Simulation summary

Experiment gives unstrained SiO2 (P3221) a highest zone-centre phonon of 1157 cm⁻¹ (1.5 K, infrared reflectivity fit). At the PET-OMAD-S+D3(BJ) (machine-learned potential) level, alpha-quartz SiO₂ (space group P3₂21, #154) (-2% (0001) biaxial strain) (remark: without LO-TO splitting) shows a highest zone-center phonon of 1116 cm-1.
At the MACE-MPA-0 (machine-learned potential) level, monoclinic HfTaTiSi₆ (space group P2, #3) (remark: without LO-TO splitting) shows a highest zone-center phonon of 379 cm-1.
According to GGA-PBE, trigonal Si₆GeSn₅ (space group P3m1, #156) (remark: without LO-TO splitting) has a highest zone-center phonon of 443 cm-1.
According to MACE-MPA-0 (machine-learned potential), monoclinic FeCo₂Ni (space group C2/m, #12) (remark: without LO-TO splitting) has a highest zone-center phonon of 272 cm-1.
According to PET-MAD-S 1.6 (machine-learned potential), orthorhombic SiGeO₄ (space group Cmmm, #65) (remark: without LO-TO splitting) has a highest zone-center phonon of 889 cm-1.
According to GGA-PBE, monoclinic TaSbO₅ (space group Pm, #6) (remark: without LO-TO splitting) has a highest zone-center phonon of 859 cm-1.
According to GGA-PBEsol, chalcopyrite ZnSnSb₂ (at 1 GPa) (remark: without LO-TO splitting) has a highest zone-center phonon of 210 cm-1.
At the PET-MAD-S 1.6 (machine-learned potential) level, HfLiGe (space group I4/mmm) (remark: without LO-TO splitting) shows a highest zone-center phonon of 428 cm-1.
At the GGA-PBE level, monoclinic InAlB₂N₄ (space group Pm, #6) (remark: without LO-TO splitting) shows a highest zone-center phonon of 1144 cm-1.
At the PET-OMat-S (machine-learned potential) level, orthorhombic WHfV₂O₈ (space group Cmmm, #65) (remark: without LO-TO splitting) shows a highest zone-center phonon of 825 cm-1.
According to SevenNet-0 (machine-learned potential), InB3Al2N6 (space group P3m1) (remark: without LO-TO splitting) has a highest zone-center phonon of 1211 cm-1.
At the GGA-PBEsol level, GeSi2 (space group P3m1) (-1.6% biaxial strain in the (11-20) plane) (remark: without LO-TO splitting) shows a highest zone-center phonon of 500 cm-1.